First-principles data

Formula	Space group	Case	Method	Remark	Formation energy [eV per atom]	measured
Pd6SiGe2	P-6	-	PBE	doubtful: it includes the strain energy of another functional's geometry	-0.6	-
4H-GaSe	-	-	PBE	doubtful: it includes the strain energy of another functional's geometry	-0.6	GaSe (phase not stated): formation enthalpy = -146.4 kJ/mol (298 K)
TiS2	P-3m1	freestanding sheet, 1 layer	RPBE	doubtful: it includes the strain energy of another functional's geometry	-1.2	-
Si4SnGe3	P-43m	-	PET-OMAD-S (machine-learned potential)	-	0.1	-
Pt8Si3Ge	P4/mmm	-	r²SCAN+D3(BJ)-ATM	-	-0.7	-
Cd6Hg2SeSTe6	R3m	-	PBEsol+D3(BJ)	doubtful: it includes the strain energy of another functional's geometry	-0.3	-
orthorhombic SnSe	Pnma	freestanding sheet, 1 layer	rev-vdW-DF2	-	-0.3	-
PtNi	R-3m	-	revPBE	-	-0.1	PtNi (P4/mmm): formation enthalpy = -19 kJ/mol (298 K, calorimetry)
MgHg2ZnS4	Pmm2	-	r2SCAN	doubtful: it includes the strain energy of another functional's geometry	-0.8	-
MoWN2	Pmn2_1	-	PET-OMAD-S (machine-learned potential)	-	-0.5	-
TiHf2Pb3O9	Cm	-	WC	doubtful: it includes the strain energy of another functional's geometry	-2.5	-
HfMn3Fe3Si6	P2	-	PET-OMat-S (machine-learned potential)	not the ground state	-0.5	-
BaSiN2	Cmce	-	SevenNet-0 (machine-learned potential)	-	-1.2	-
B4 MgO	-	-	PBE	-	-2.7	MgO (NaCl type, Fm-3m): formation enthalpy = -601.7 kJ/mol, or -3.118 eV/atom (298 K)
zinc-blende AlN	-	-	r2SCAN	doubtful: it includes the strain energy of another functional's geometry	-1.7	AlN (hexagonal, P63mc): formation enthalpy = -78.47 kcal/mol
ScSbSe2Te	R3m	-	PET-OMat-S+D3(BJ) (machine-learned potential)	-	-0.8	-
In2AlNP2	Pm	-	TPSS	doubtful: it includes the strain energy of another functional's geometry	-0.2	-
VCu3Se3S	R3m	-	PET-OMat-S (machine-learned potential)	-	-0.5	-
NiCoGeSi	Pmm2	-	PBEsol	-	-0.3	-
NbTaLi2O6	R3	-	PBEsol	-	-2.7	-
GaInSc2Y2N6	C2	-	MACE-MPA-0 (machine-learned potential)	-	-1.1	-
vacancy-ordered double perovskite Rb2WCl6	Fm-3m	-	PBE	doubtful: it includes the strain energy of another functional's geometry	-1.5	formation enthalpy = -1429 kJ/mol (single crystal, 298 K)
Cd4Te3Se	P-43m	-	PBE	-	-0.4	-
MgLaGa	P-62m	-	PBE	-	-0.5	-